cesium gold magnesium telluride CsAuMgTe₂ (space group Cmme), under biaxial strain of -1.5% in the (010) plane
functional: SevenNet-0 (machine-learned potential)
remark: without LO-TO splitting
highest zone-center phonon frequency: 244 cm-1

Zn₃SSeTe (space group Imm2)
functional: PET-OMat-S (machine-learned potential)
remark: without LO-TO splitting
highest zone-center phonon frequency: 266 cm-1

Ta-Pd compound TaPd (space group P4/nmm), uniaxial [100] strain of +0.8%
functional: SevenNet-0 (machine-learned potential)
remark: without LO-TO splitting
highest zone-center phonon frequency: 188 cm-1

CuHfAs2 (space group R-3m)
functional: SevenNet-l3i5 (machine-learned potential)
remark: doubtful: it relaxed to a cell whose proportions differ from the given one's by over 8%; without LO-TO splitting
highest zone-center phonon frequency: 212 cm-1

sodium lithium bismuth iodide NaLi₂BiI₆ (space group R3)
functional: r²SCAN
remark: without LO-TO splitting
highest zone-center phonon frequency: 202 cm-1

Al4As3Sb (space group Pmm2)
functional: PBEsol
remark: without LO-TO splitting
highest zone-center phonon frequency: 370 cm-1

Cd2GeSiAs4 (space group I-4), at 6 GPa
functional: PET-OMAD-S (machine-learned potential)
remark: without LO-TO splitting
highest zone-center phonon frequency: 413 cm-1

GeSb2Te4 (space group R3m), +2% biaxial strain in the (0001) plane
functional: r2SCAN+rVV10
remark: without LO-TO splitting
highest zone-center phonon frequency: 177 cm-1
experiment: GeSb2Te4 (alloy, R-3m): highest zone-centre phonon 172.5 cm⁻¹ (film, Raman scattering at 633 nm)

Pb2SnSTe2 (space group P3m1), at 1.5 GPa
functional: r²SCAN
remark: without LO-TO splitting
highest zone-center phonon frequency: 183 cm-1

alpha-SrSiO₃ (space group C2/c), +3.6% biaxial strain in (001), no Poisson relaxation
functional: r²SCAN
remark: without LO-TO splitting
highest zone-center phonon frequency: 1115 cm-1

Mg₄SeTe₃ (space group I-42m)
functional: PBEsol
remark: without LO-TO splitting
highest zone-center phonon frequency: 291 cm-1

indium gallium aluminum nitride InGa₃AlN₅ (space group R3m), under biaxial strain of +0.8% in the (0001) plane
functional: PBEsol
remark: without LO-TO splitting
highest zone-center phonon frequency: 756 cm-1

cobalt manganese oxide CoMnO₃ (space group R3)
functional: r²SCAN
remark: doubtful; without LO-TO splitting
highest zone-center phonon frequency: 631 cm-1

MnZn2CoSe4 (space group P-42m), +1.5% uniaxial strain along [001]
functional: HSE06
remark: without LO-TO splitting
highest zone-center phonon frequency: 258 cm-1

SrS2 (space group I4/mcm)
functional: PBEsol
remark: without LO-TO splitting
highest zone-center phonon frequency: 476 cm-1
experiment: SrS2 (C2/c): highest zone-centre phonon 474 cm⁻¹ (nanostructure, Raman)

GeSe₂ (space group R-3m)
functional: HSE06+D3(BJ)
remark: doubtful: it relaxed to a cell whose proportions differ from the given one's by over 8%; without LO-TO splitting
highest zone-center phonon frequency: 313 cm-1

CsC2O2 (space group C2/m), +1.2% uniaxial strain along [010]
functional: r²SCAN
remark: without LO-TO splitting
highest zone-center phonon frequency: 1788 cm-1

Cs₂SeSO₅ (space group P1)
functional: MACE-MPA-0 (machine-learned potential)
remark: without LO-TO splitting
highest zone-center phonon frequency: 1012 cm-1

Ga₂NP (space group P3m1)
functional: PBEsol
remark: without LO-TO splitting
highest zone-center phonon frequency: 618 cm-1

Ni-Cu-Sn compound NiCu₂Sn₂ (space group P-6m2), sheared by +1.2% between the [1-100] and [0001] axes
functional: r²SCAN
remark: without LO-TO splitting
highest zone-center phonon frequency: 244 cm-1

SnHf₂S₄Se₂ (space group P-3m1)
functional: r2SCAN+D3(BJ)-ATM
remark: without LO-TO splitting
highest zone-center phonon frequency: 323 cm-1

Ir₂CaSiGe (space group I4mm)
functional: SevenNet-l3i5 (machine-learned potential)
remark: without LO-TO splitting
highest zone-center phonon frequency: 364 cm-1

Mo₃S₃Se₂Te (space group Cm), +1.5% biaxial strain in (001), no Poisson relaxation
functional: MACE-MPA-0+D3(BJ) (machine-learned potential)
remark: without LO-TO splitting
highest zone-center phonon frequency: 406 cm-1

B11 AgTi, sheared by +2.4% between the [100] and [001] axes
functional: EAM (force field)
remark: without LO-TO splitting
highest zone-center phonon frequency: 259 cm-1

Sc-Zr-In compound Sc₂ZrIn (space group P4/mmm)
functional: PBEsol
remark: without LO-TO splitting
highest zone-center phonon frequency: 213 cm-1

Rh-Ni compound Rh₄Ni (space group I4/m), pressurized to 10 GPa
functional: PBEsol
remark: without LO-TO splitting
highest zone-center phonon frequency: 259 cm-1

Al₂Ag₂Se₂TeS (space group P1)
functional: r²SCAN
remark: without LO-TO splitting
highest zone-center phonon frequency: 410 cm-1

TaTi4VC3 (space group P3m1)
functional: PET-OMat-S (machine-learned potential)
remark: without LO-TO splitting
highest zone-center phonon frequency: 643 cm-1

lithium calcium silver bromide LiCa₂AgBr₆ (space group R3), uniaxial [1-100] strain of +4.5%
functional: HSE06
remark: without LO-TO splitting
highest zone-center phonon frequency: 222 cm-1

CsAgO2 (space group C2/c), on the lattice of RbAgO2
functional: r2SCAN+D3(BJ)
remark: without LO-TO splitting
highest zone-center phonon frequency: 617 cm-1

CsRbSe (space group F-43m)
functional: PBEsol
remark: without LO-TO splitting
highest zone-center phonon frequency: 95 cm-1

Hf-Ag-In compound Hf₂AgIn (space group P4/mmm)
functional: PBEsol
remark: without LO-TO splitting
highest zone-center phonon frequency: 163 cm-1